Simulation summary

spinel MnFe2O4 in Fd-3m was studied in rVV10, where its formation energy equals -1.49 eV per atom. As measured, MnFe2O4 (Fd-3m) has a formation enthalpy of -1230 kJ/mol (298 K, thermochemical tables).